Within r²SCAN, rock-salt MgSe in Fm-3m is found to have an atomic volume of 20.5 Å^3/atom. Within r²SCAN+rVV10, RhPBr2 in P3m1, no. 156 is found to have an atomic volume of 21.9 Å^3/atom. Within r²SCAN+U, a configurationally random alloy of V0.25Cr0.75O2 in Pmma, no. 51 (remark: The cell didn't keep the structure that is given, since the atoms of one kind of site moved 0.10 Å together, so its values are those of a distorted form) is found to have an atomic volume of 9.6 Å^3/atom. Within r²SCAN+rVV10, tetragonal tin monoxide is found to have an atomic volume of 17.2 Å^3/atom. In experiments on it, the volume is 17.48 Å³/atom (diffraction). A configurationally random alloy of MoSSe in R3m, no. 160 was studied in r²SCAN+rVV10, where its atomic volume equals 19.4 Å^3/atom. A configurationally random alloy of Hf0.233Sm0.767N in Fm-3m, no. 225 was studied in r²SCAN, where its atomic volume equals 14.9 Å^3/atom. Within r²SCAN, pseudobrookite magnesium dititanate is found to have an atomic volume of 11.3 Å^3/atom. In the lab, it shows a volume of 11.37 Å³/atom (diffraction). calcium cobalt phosphide (Ca2Co12P7) in P-6, no. 174 was studied in r²SCAN, where its atomic volume equals 11.8 Å^3/atom. Experimentally, Ca2Co12P7 (P-6) has a volume of 12.17 Å³/atom (diffraction). ordered Ba0.5Sr1.5Cu in C2/m, no. 12 was studied in r²SCAN+rVV10, where its atomic volume equals 39.4 Å^3/atom. Within r²SCAN, Ta3Te4 in C2/m is found to have an atomic volume of 24.1 Å^3/atom. Within r²SCAN, a random alloy of Be0.967V0.033Te in F-43m is found to have an atomic volume of 22.9 Å^3/atom. Within r²SCAN+rVV10, rubidium silver bismuth bromide (RbAgBi2Br8) in P-1, no. 2 is found to have an atomic volume of 34.6 Å^3/atom. Within r²SCAN, a random alloy of Au0.492Rh0.508 in Fm-3m is found to have an atomic volume of 15.6 Å^3/atom. Zr8C2N in C2/m, no. 12 was studied in r²SCAN, where its atomic volume equals 18.2 Å^3/atom. 4Hb-TaSe2 in P63/mmc was studied in r²SCAN+rVV10, where its atomic volume equals 22.0 Å^3/atom. In the lab, it shows a volume of 21.75 Å³/atom (diffraction). LaBiOSe2 in P4/nmm was studied in r²SCAN+rVV10, where its atomic volume equals 24.9 Å^3/atom. Within r²SCAN+rVV10, niobium nickel selenide (Nb2NiSe5) in Cmcm, no. 63 is found to have an atomic volume of 22.1 Å^3/atom. silver copper gallium oxide (AgCuGa2O4) in P-6m2, no. 187 was studied in r²SCAN, where its atomic volume equals 11.4 Å^3/atom. Within r²SCAN+rVV10, chalcopyrite copper gallium telluride is found to have an atomic volume of 26.9 Å^3/atom. A configurationally random alloy of Mo0.238V0.762Si2 in P6222, no. 180 was studied in r²SCAN, where its atomic volume equals 12.7 Å^3/atom. Within r²SCAN+rVV10, tantalum telluride (Ta5Te2) in I4/mmm, no. 139 is found to have an atomic volume of 21.1 Å^3/atom. molybdenum disulfide in P63/mmc, no. 194 was studied in r²SCAN+rVV10, where its atomic volume equals 19.7 Å^3/atom. As measured, it has a volume of 17.86 Å³/atom (diffraction). Within r²SCAN+rVV10, a configurationally random alloy of Ga0.867Ru0.133Sb in F-43m, no. 216 is found to have an atomic volume of 28.0 Å^3/atom. Within r²SCAN+rVV10, a configurationally random alloy of Hg0.867Pd0.133Se in F-43m, no. 216 is found to have an atomic volume of 27.9 Å^3/atom.